First-principles data

When orthorhombic hafnium tantalum carbide Hf3TaC4 in Pmmm is calculated with DFT (LDA), the volume is 11.6 Å³ per atom.

We ran PET-OMAD-S (machine-learned potential) on zinc-blende ZnSe in F-43m and found that its volume is 22.4 Å³ per atom. When it is measured, the volume is 22.55 Å³/atom (diffraction).

When tetragonal TiCo3Zn2 intermetallic in P4/mmm is calculated with DFT-PBEsol, the elastic constant C33 is 276.4 GPa, the elastic constant C44 is 106.8 GPa, the Poisson's ratio (Hill average) is 0.303, the longitudinal speed of sound in a polycrystal is 6.049 km/s, the transverse speed of sound in a polycrystal is 3.217 km/s and the elastic Debye temperature is 472.0 K.

When tetragonal ordered Hg0.5Zn0.5Te in I-42d (at 1.5 GPa) is calculated with PET-OMAD-S (machine-learned potential), the lowest optical phonon at the zone centre (negative if imaginary) is 19.02 cm⁻¹.

We ran PET-MAD-S 1.6 (machine-learned potential) on epsilon-FeSi-type nickel monosilicide (+2.4% uniaxial strain along [001]) and found that its lowest optical phonon at the zone centre (negative if imaginary) is 94.26 cm⁻¹.

We ran HISS on NaLi3Be2S4 in Cm and found that its theoretical band gap is 5.62 eV.

We ran DFT-r2SCAN on rhombohedral zinc indium aluminum oxide Zn2In3AlO8 in R-3m (remark: without LO-TO splitting) and found that its highest zone-center phonon frequency is 636 cm⁻¹.

We ran DFT-r2SCAN on Cu2GaAlS3Se in P1 and found that its density is 4.306 g/cm³, its mean distance to the nearest neighbour is 2.294 Å, its lattice constant a is 5.374 Å, its lattice constant b is 5.385 Å, its lattice constant c is 6.524 Å and its mean distance from the Ga site to its 4 nearest neighbours is 2.326 Å.

When tetragonal AgLa2Y intermetallic in I-4m2 (on the lattice of MgLa2Y) is calculated with HISS, the mean Fermi velocity is 2.367 10⁵ m/s.

When Li2Ca2PAs in P-6m2 is calculated with DFT-HSE06, the theoretical band gap is 1.84 eV.

We ran AM05 on trigonal strontium lanthanum palladium antimonide SrLaPd2Sb2 in P-3m1 and found that its density of states within about 0.2 eV of the Fermi level is 0.390 states/eV per atom.

We ran DFT-PBEsol on tetragonal Ge13C in I-4m2 (+1% biaxial strain in the (001) plane) and found that its theoretical band gap is 0.00 eV.

We ran RPA@r2SCAN on Ta4AlGe in I422 and found that its formation energy is -0.30 eV per atom.

We ran DFT-r2SCAN on rhombohedral strontium copper silver arsenide Sr3Cu2AgAs3 in R32 and found that its formation energy is -0.91 eV per atom.

When tetragonal ordered Ca0.25Sr0.75S in P4/mmm is calculated with r2SCAN+D3(BJ)-ATM, the static dielectric constant is 11.1.

We ran MS0 on tetragonal iron cobalt nitride Fe7CoN2 in I4/mmm and found that its net magnetic moment is 2.00 μB per atom.